{"formula": "SnSi5Ge6", "sg": "C2", "xc": "HSE06@PBE", "theoretical minimum direct band gap [eV]": 1.074}
{"formula": "HfPtS4", "sg": "P2/m", "xc": "LDA", "theoretical minimum direct band gap [eV]": 0.780}
{"formula": "InGa5Al2Se8", "sg": "P3m1", "case": "+3% biaxial strain in the (0001) plane", "xc": "HSE06@PBE", "theoretical minimum direct band gap [eV]": 0.909}
{"formula": "ZnSiN2", "sg": "P3m1", "xc": "GW (G0W0@PBE)", "theoretical minimum direct band gap [eV]": 1.552}
{"formula": "Sc2SeTe2", "case": "sheet", "xc": "r²SCAN", "theoretical minimum direct band gap [eV]": 1.395}
{"formula": "Ga6TeSe2S3", "case": "2D sheet, uniaxial ε = -1.6% along the shortest lattice translation", "xc": "PBEsol", "theoretical minimum direct band gap [eV]": 1.796}
{"formula": "ordered Cd0.5Zn0.5S", "sg": "Cm", "xc": "HSE06@PBE", "theoretical minimum direct band gap [eV]": 2.541}
{"formula": "K2WO4", "sg": "C2/m", "xc": "PBE0@PBE", "theoretical minimum direct band gap [eV]": 7.195}
{"formula": "AlN", "sg": "P6_3/mmc", "case": "NiAs-type starting geometry", "xc": "GW (G0W0@PBE)", "theoretical minimum direct band gap [eV]": 6.539, "observed": "AlN (F-43m): smallest direct gap 5.93 eV (film, spectroscopic ellipsometry)"}
{"formula": "tetragonal PbTiO3", "sg": "P4mm", "xc": "GW (G0W0@PBE)", "theoretical minimum direct band gap [eV]": 3.933}
{"formula": "h-BN", "sg": "P6_3/mmc", "case": "-2% uniaxial deformation along [1-100]", "xc": "GW (G0W0@PBE)", "theoretical minimum direct band gap [eV]": 5.196, "observed": "BN (hexagonal (h-BN), P63/mmc): smallest direct gap 6.4 eV (film, 300 K, photocurrent spectroscopy)"}
{"formula": "ordered Hg0.5Zn0.5S", "sg": "P3m1", "xc": "optB88-vdW", "theoretical minimum direct band gap [eV]": 0.532}
{"formula": "CaF2", "sg": "Pmc2_1", "case": "sheared by +1.12% between the [100] and [010] axes", "xc": "revPBE", "theoretical minimum direct band gap [eV]": 6.688, "observed": "unstrained CaF2 (fluorite, Fm-3m): smallest direct gap 11.7 eV (single crystal, Γ15-Γ1 interband transition, above exciton peak, reflection spectra)"}
{"formula": "Ba2SnTiO6", "sg": "P4mm", "case": "starting from the Pm structure", "xc": "HSE06", "theoretical minimum direct band gap [eV]": 4.628}
{"formula": "RbSn2P3O12", "sg": "R-3", "xc": "r²SCAN", "theoretical minimum direct band gap [eV]": 4.557}
{"formula": "MgSeO", "sg": "R3", "xc": "HSE06@PBE", "theoretical minimum direct band gap [eV]": 2.483}
{"formula": "InBN2", "sg": "P3m1", "xc": "HSE06", "theoretical minimum direct band gap [eV]": 1.903}
{"formula": "WZ GaAs", "xc": "GW (G0W0@PBE)", "theoretical minimum direct band gap [eV]": 0.574, "observed": "GaAs (F-43m): band gap 1.37 eV (surface-barrier photoresponse)"}
{"formula": "BiSbSeTe2", "sg": "Cm", "xc": "optB88-vdW", "theoretical minimum direct band gap [eV]": 0.239}
{"formula": "zinc-blende CdS", "xc": "HSE06@PBE", "theoretical minimum direct band gap [eV]": 2.020, "observed": "band gap 2.5 eV"}
{"formula": "β-MgCl2", "sg": "P-3m1", "xc": "GW (G0W0@PBE)", "theoretical minimum direct band gap [eV]": 8.130, "observed": "MgCl2 (R-3m): band gap 9.2 eV"}
{"formula": "PbSrTi2O6", "sg": "Fm-3m", "case": "ε = +2% along [001], all other strain components zero", "xc": "r²SCAN", "theoretical minimum direct band gap [eV]": 2.245}
{"formula": "ordered GaTe0.25Se0.75", "sg": "P3m1", "case": "+1.2% uniaxial deformation along [11-20]", "xc": "PBE0@PBE", "theoretical minimum direct band gap [eV]": 1.730}
{"formula": "moissanite-6H (SiC)", "xc": "HSE06@PBE", "theoretical minimum direct band gap [eV]": 4.189, "observed": "SiC (cubic, F-43m): smallest direct gap 6.0 eV (300 K)"}